Simulation summary

Within GAM, the (110) surface of Pb3Sn2S3Se2 (space group I4mm) (8.9 Å film) is found to have a theoretical direct gap E$_g$,dir of 0.872 eV.
Within r2SCAN+D3(BJ), a free-standing 2D crystal of monoclinic Nb$_2$Sn$_2$PtS$_{10}$ (space group Cm) (1 layer) (remark: doubtful: the gap is so narrow that the bands may be crossed or inverted) is found to have a theoretical band gap of 0.1 eV.
orthorhombic Cu$_2$NiO$_4$ (space group Fddd) was studied in BLYP, where its DOS near E$_F$ (about ±0.4 eV) equals 0.521 states/eV per atom, its degree of spin polarisation around E$_F$ equals -33.36 % and its highest spin magnetic moment among all atomic sites equals 1.447 Bohr magnetons.
A neutral Te-on-Se antisite (site 2 of 5) in In4Ga4Se5Te3 (space group Pm) (32-atom cell, from the pure elements) was studied in LDA (remark: doubtful: it includes the strain energy of another functional's geometry), where its defect formation energy equals 0.4 eV.
Within HISS, La4Pt2Pd6Al7Ni (space group Amm2) (middle pair) (remark: doubtful: it includes the strain energy of another functional's geometry) is found to have a pair interaction energy E$_{int}$ (negative values indicate attraction) of -0.104 eV.
Within r²SCAN, a neutral nitrogen monovacancy (V$_\text{N}$) in tetragonal ZnCa$_2$NSb (space group P4/mmm) (30-atom cell) is found to have a DOS near E$_F$ (about ±0.4 eV) of 0.145 states/eV per atom.
Within PBEsol, tetragonal GaIr$_2$Ti (space group I4/mmm) is found to have a bulk modulus K of 255 GPa.
RbMnBr3 (space group P63/mmc) was studied in PBEsol (remark: not the ground state), where its E$_f$ equals -1.3 eV atom⁻¹.
Within r2SCAN+SOC, Ag4Cu3 (space group I4mm) is found to have a DOS near E$_F$ (about ±0.2 eV) of 0.270 states/eV per atom.
the tetragonal ordered PbSe$_{0.5}$Te$_{0.5}$(100) surface (space group P4/nmm) (8.9 Å film) was studied in HSE12, where its theoretical band gap equals 1.5 eV. In the lab, bulk PbSe0.5Te0.5 (alloy, Fm-3m) shows a band gap of 0.3 eV (300 K, optical gap).
Within PBEsol, ScMnNi3Cu3 (space group R3) is found to have a net magnetic moment μ of 0.5 μ_B/atom.
Within r²SCAN, orthorhombic PtCuAuLa (space group Cmc2$_1$) is found to have a density of 12.25 g/cm³, a mean distance to the closest neighbouring atom of 2.685 angstrom, a unit-cell parameter a of 4.380 angstrom, a lattice parameter b of 10.75 angstrom, a c of 6.847 angstrom and a mean nearest-neighbour (NN) distance of copper for a coordination number of 5 of 2.637 angstrom.